Computed values

1. monoclinic Tl2Te3 (dithallium tritelluride) [Cc]: HSEsol formation energy -0.16 eV/atom; vs measured: Tl2Te3 (C2/c): formation enthalpy -90.2 kJ/mol (at 298 K, by electromotive force measurements)
2. fangite (Tl3AsS4): revTPSS formation energy -0.29 eV/atom
3. calcite-type gallium borate [R-3c]: RPBE formation energy -1.92 eV/atom
4. C14 NbMn2: PET-OMat (a learned potential that was trained on PBE), at its own relaxed structure and not DFT's formation energy -0.14 eV/atom; vs measured: formation enthalpy -45.2 kJ/mol (at 298 K, by drop calorimetry)
5. triclinic Hg7InS6Cl5 [P-1]: HSE06, corrected for spin-orbit coupling formation energy -0.57 eV/atom
6. RbInS2 [C2/c]: DFT-LDA formation energy -0.99 eV/atom
7. rock salt cobalt(II) oxide [Fm-3m]: DFT (r2SCAN) formation energy -1.07 eV/atom; vs measured: formation enthalpy -237.9 kJ/mol, or -1.233 eV/atom
8. LiIn [Fd-3m]: vdW-DF-cx formation energy -0.28 eV/atom
9. Co2TiGa [Fm-3m]: DFT-LDA formation energy -0.60 eV/atom; vs measured: formation enthalpy -216.8 kJ/mol (powder, 298 K, high-temperature direct synthesis calorimetry)
10. half-Heusler LiCdP [F-43m]: PBE+D3 formation energy -0.49 eV/atom
11. rhombohedral Na2SrGeS4 [R3c]: optB88-vdW formation energy -1.31 eV/atom
12. tetragonal Tl2CdSnSe4 [I-42m]: r2SCAN0 formation energy -0.62 eV/atom